Calculated properties

Within GGA-PBEsol, Ni₂YSi₂ [I4/mmm] (biaxial ε∥ = -2%, (110) plane) is found to have a V/N of 14.3 Å3/atom. In the lab, unstrained Ni2YSi2 (I4/mmm) shows a volume of 14.97 Å³/atom (diffraction).

TaZr2MoP4 [Pmm2] was studied in r²SCAN+D3(BJ)-ATM, where its V/N equals 16.7 Å3/atom.

Within vdW-DF2, Zn₃HgO₄ [P4̄m2] is found to have a V/N of 14.5 Å3/atom.

Cu2SnTe3 [Imm2] (+3% biaxial strain in the (010) plane) was studied in LDA, where its V/N equals 28.8 Å3/atom.

AuAg₃Y₂Mg₂ [I4mm] was studied in HSE, where its V/N equals 21.3 Å3/atom.

Within r²SCAN+D3(BJ), Zn₂GeO₄ [Imma] is found to have a V/N of 10.4 Å3/atom. In experiments on Zn2GeO4 (R-3), the volume is 13.41 Å³/atom (diffraction).

MnTe [Cmc21] (+1.2% biaxial strain in the (100) plane) was studied in GGA-PBEsol, where its V/N equals 29.3 Å3/atom. Experimentally, unstrained MnTe (P63/mmc) has a volume of 25.70 Å³/atom (300 K, diffraction).

BTaO4 [F-43m] was studied in vdW-DF3-opt1, where its V/N equals 18.4 Å3/atom. When BTaO4 (I41/amd) is measured, the volume is 8.82 Å³/atom (diffraction).

V₂Nb₃CN₄ [P3m1] was studied in HSE, where its V/N equals 9.9 Å3/atom.

W₄La₂SiGe₃C₂ [I4mm] was studied in HISS, where its V/N equals 16.5 Å3/atom.

Ga₄PAsSb₂ [P3m1] was studied in GGA-PBEsol, where its V/N equals 24.9 Å3/atom.

FeB [P6̄m2] (biaxial ε∥ = +0.75%, (112̄0) plane) was studied in MS-PBEl, where its V/N equals 8.1 Å3/atom. Experiment gives unstrained FeB (Pnma) a volume of 8.23 Å³/atom (300 K, diffraction).

Ga₃Mg₆Si₂Ge [C2] (biaxial ε∥ = -0.8%, (001) plane) was studied in PET-OMAD-S (machine-learned potential), where its V/N equals 19.0 Å3/atom.

HfZrTi2S8 [P3m1] was studied in r²SCAN+D3(BJ), where its V/N equals 20.8 Å3/atom.

Within r²SCAN, Al₂Sc₆CN [Fm3̄m] (uniaxially strained by -2.4% along [111]) is found to have a V/N of 17.4 Å3/atom.

Within PET-OMat-S (machine-learned potential), Al₃Lu₄N₇ [R3m] is found to have a V/N of 11.3 Å3/atom.